Simulation summary

GaAlNSb (P-4m2) by DFT (PBEsol) => energy of formation -0.14 eV per atom
tetragonal Cd2GeSiAs4 (No. 121) by BEEF-vdW => density of states within about 0.2 eV of the Fermi level 0.241 states/eV per atom
kesterite copper zinc tin selenide (No. 82), under biaxial strain of -2% in the (001) plane by r2SCAN meta-GGA => lattice constant a 5.585 Å, lattice constant c 11.66 Å, density 5.726 g/cm³, mean distance to the nearest neighbour 2.427 Å, shortest distance from Cu to its first shell of neighbours 2.398 Å, longest distance from Cu to its first shell of neighbours 2.401 Å [lab value: unstrained Cu2ZnSnSe4 (tetragonal, I-4): a = 5.681 Å, density = 5.68 g/cm³]
B2NP (P-4m2), at 4 GPa by HSE06 hybrid DFT (remark: without LO-TO splitting) => top optical phonon 969 cm⁻¹
La2NiZn (Amm2), at 1.5 GPa by HSE06 hybrid DFT => theoretical band gap 0.00 eV
tetragonal BeCdSi2P4 (No. 82) by r2SCAN meta-GGA => lowest optical phonon at the zone centre (negative if imaginary) 108.6 cm⁻¹, mean lattice thermal conductivity at 300 K 20.09 W/(m K), lattice thermal conductivity across the c axis at 300 K 20.28 W/(m K), lattice thermal conductivity along the c axis at 300 K 19.70 W/(m K), mean lattice thermal conductivity at 300 K with a single isotope of each element 21.07 W/(m K)
monoclinic calcium metaplumbate (No. 12) by EV93 => mean electron mass 0.35 electron masses
orthorhombic Ti6O (No. 65) by DFT (PBEsol) => density of states within about 0.2 eV of the Fermi level 0.752 states/eV per atom
orthorhombic ZrTiS4 (No. 74) by r²SCANh (remark: doubtful: it includes the strain energy of another functional's geometry) => energy of mixing from TiS2 and ZrS2 in the Fd-3m structure 13.73 meV/atom
orthorhombic In2Ga3N2As3 (No. 44) by HSE06 hybrid DFT => energy of formation -0.09 eV per atom
tetragonal BaRuCuGe2 (No. 119) by DFT-LDA => energy of formation -0.36 eV per atom
cubic magnesium dioxide (No. 205) by HSE06 hybrid DFT => theoretical band gap 6.29 eV [lab value: MgO2 (Pa-3): optical gap = 4.41 eV (nanostructure, UV-Vis absorption)]